Computed values

| compound | symmetry | method | formation energy from the elements [eV atom⁻¹] | experimental value |
|---|---|---|---|---|
| ScHfSi2 | Amm2 | r2SCAN | -0.8 | - |
| tetragonal AgMg₂InTe₄ | #121 | r2SCAN | -0.7 | - |
| RbUO3 | Pm-3m | r2SCAN+rVV10 | -3.2 | formation enthalpy = -1521 kJ/mol (298.15 K, solution calorimetry) |
| orthorhombic Sc₃ZnC | #74 | r2SCAN | -0.5 | - |
| triclinic La₃CI₅ | #2 | r2SCAN+rVV10 | -1.5 | - |
| monoclinic ZnGeAsP | #9 | r2SCAN | -0.3 | - |
| rhombohedral Sb₄Te₃Se₃ | #160 | r2SCAN+D4 | -0.2 | - |
| orthorhombic RbLiBeTe₂ | #67 | r2SCAN+rVV10 | -1.0 | - |
| L10 PdZn | #123 | r2SCAN | -0.6 | - |
| hexagonal UNiZn | #189 | r2SCAN | -0.2 | - |
| tetragonal Nb₃Se₂ | #139 | rev-vdW-DF2 | -0.6 | - |
| In5P3Te3 | Pmm2 | r2SCANh | -0.4 | - |
| rhombohedral Sc₄TiS₈ | #166 | r2SCAN | -1.9 | - |
| tetragonal LaRu₂Ge₂ | #139 | r2SCAN+rVV10 | -0.7 | - |
| trigonal K₃Tl(TeO₃)₂ | #147 | HSE06 | -1.3 | - |
| triclinic Co₂P₃O₁₀ | #2 | r2SCAN+U | -2.1 | - |